crystal & symmetry & system & method & remark & result & observed \\
\hline
Cd₄HgS₆Zn & Cm, no. 8 & - & Stillinger-Weber (force field) & - & lowest ω_opt(Γ) (< 0 if imaginary) 70.97 cm^-1 & - \\
cadmium metal & R3̄m, no. 166 & - & PBEsol+D3(BJ) & - & V/N 19.7 Å3/atom & Cd (P63/mmc): volume 21.59 Å³/atom (diffraction) \\
sodium orthoantimonate & I4̄3m, no. 217 & - & DFT-r2SCAN & - & effective mass of electrons 0.42 m_e & - \\
tantalum phosphide & P6̄m2, no. 187 & using the MoP cell parameters & PET-MAD-S 1.6 (machine-learned potential) & - & G_VRH 155.7 GPa; Hill-averaged Young's modulus 391.9 GPa; C11 376.3 GPa; C12 165.4 GPa; C13 212.9 GPa; C33 562.3 GPa & - \\
MgZnSe2 & P-4m2 & +1% biaxial strain in the (100) plane, other dimensions held & DFT-PBE & - & average nearest-neighbor distance 2.536 Å; shortest Se–X distance (X in the first shell) 2.514 Å; longest Se–neighbour distance in the first coordination sphere 2.601 Å & - \\
Al₃InN₄ & P3m1, no. 156 & - & DFT-PBEsol & - & calculated smallest direct gap 1.399 eV & - \\
H₁₂N₆NiO₄ & C2/m, no. 12 & [010] axis strained by +3.6%, remaining dimensions unchanged & r2SCAN+rVV10 & - & average nearest-neighbor distance 1.129 Å; shortest H–X distance (X in the first shell) 1.020 Å; longest H–neighbour distance in the first coordination sphere 1.022 Å & - \\
Hf₂NbO₈Ti & Pmm2, no. 25 & - & SevenNet-l3i5 (machine-learned potential) & - & V/N 11.1 Å3/atom & - \\
rock-salt SnTe & Fm-3m & +2% biaxial strain in the (001) plane & DFT-PBEsol & without LO-TO splitting & highest optical phonon frequency at Γ 27 cm^-1 & unstrained SnTe (rock salt, Fm-3m): zone-centre TO phonon 3.2 meV (4 K) \\
molybdenum disulphide & - & freestanding sheet, -2% uniaxial strain along the shortest lattice vector & DFT-r2SCAN & - & EA 4.22 eV & - \\
CdIn₄Se₈Zn & C2, no. 5 & under uniaxial strain of -1% in the [001] direction & DFT-PBEsol & - & reciprocal of the direction-averaged inverse hole effective mass 0.211 m_e; strain energy 0.450 meV per atom; uniaxial stress (tension positive) -0.487 GPa & - \\
Ga₃Zr & I4/mmm, no. 139 & - & DFT-PBE & - & bulk resistivity × MFP, basal plane 15.01 10⁻¹⁶ Ω m²; ρλ product along [001] 16.59 10⁻¹⁶ Ω m² & - \\
BaGa₂H₂ & P3̄m1, no. 164 & under uniaxial strain of -1.5% in the [0001] direction & DFT-PBEsol & - & electronic density of states near the Fermi level (within about 0.2 eV) 0.051 states/eV per atom; strain energy 0.773 meV per atom; uniaxial stress (tension positive) -0.737 GPa & - \\
Pb₃Se₂SnTe₂ & Pm, no. 6 & - & PBE0@PBE & doubtful: the step to a band edge, which was taken from another method's bands, may not hold here & calculated smallest direct gap 1.133 eV & - \\
Co2Ni & Cm & +2% uniaxial strain along [001] & DFT-r2SCAN & - & electronic density of states near the Fermi level (within about 0.2 eV) 0.829 states/eV per atom; spin polarisation near the Fermi level -69.47 %; maximum spin magnetic moment on a single atom 1.904 μ_B; strain energy 3.268 meV per atom; uniaxial stress (tension positive) 5.027 GPa & - \\
cubic perovskite rubidium zinc fluoride & Pm3̄m, no. 221 & biaxial ε∥ = -1%, (110) plane & PBE+D3 & - & calculated smallest direct gap 4.877 eV & - \\
Cu₆SbSn & Pmm2, no. 25 & - & DFT (LDA) & - & electronic density of states near the Fermi level (within about 0.2 eV) 0.222 states/eV per atom & - \\
AgAsI₆Tl₂ & Fm3̄m, no. 225 & at p = 2 GPa & DFT (LDA) & doubtful: the gap is so narrow that the bands may be crossed or inverted & calculated smallest direct gap 1.043 eV & - \\
NbSi₆VW & P2, no. 3 & under uniaxial strain of -1.6% in the [001] direction & DFT-PBE & - & calculated electronic band gap 0.00 eV & - \\
S₄SiSn₂ & P2₁/c, no. 14 & under uniaxial strain of +3% in the [010] direction & rev-vdW-DF2 & - & a-axis lattice constant 8.151 Å; unit-cell parameter b 8.496 Å; c-axis lattice parameter 11.10 Å; mass per unit volume 3.819 g/cm3; average nearest-neighbor distance 2.301 Å; shortest Sn–X distance (X in the first shell) 2.704 Å & unstrained S4SiSn2 (monoclinic, P21/c): density 3.869 g/cm³ (X-ray density) \\
MnFe3Ge8 & C222 & -1% uniaxial strain along [010] & DFT (LDA) & - & total magnetic moment per atom 0.32 μB per atom & - \\
LiRhAl2 & Fm-3m & -1% biaxial strain in the (001) plane & PET-OMat-S (machine-learned potential) & - & strain energy 0.811 meV per atom; average of the two in-plane principal stresses (tension taken as positive) -0.884 GPa & - \\
La2PtAlGe2 & Imm2 & - & PET-OMAD-S (machine-learned potential) & without LO-TO splitting & highest optical phonon frequency at Γ 344 cm^-1 & - \\
GeSn & P3̄m1, no. 164 & - & DFT-r2SCAN & - & electronic density of states near the Fermi level (within about 0.2 eV) 0.025 states/eV per atom & - \\